First-principles data

In experiments on C3H6N6O5 (P21/c), a = 10.165, b = 7.812, c = 9.959 Å (173 K, X-ray diffraction, on the paper's own axes). Calculations on C3H6N6O5 in P21/c with r2SCAN+D3(BJ) (remark: doubtful: two programs disagree under rVV10) yield a b of 7.758 Å.
With r2SCAN meta-GGA, we obtain for ZnAg2Au3 in Cmmm (remark: doubtful) a b of 12.48 Å and a unit-cell edge length c of 7.861 Å.
As measured, In2IrBa (Cmcm) has a = 4.433, b = 11.513, c = 8.06 Å (diffraction, on the paper's own axes). With r2SCAN meta-GGA, we obtain for In2IrBa in Cmcm (remark: doubtful) a b of 11.64 Å.
Calculations on AgCuSbO3 in Pc with DFT (PBEsol) (remark: doubtful) yield a b of 5.901 Å and an average distance from the Sb site to its 6 nearest neighbors of 2.220 Å.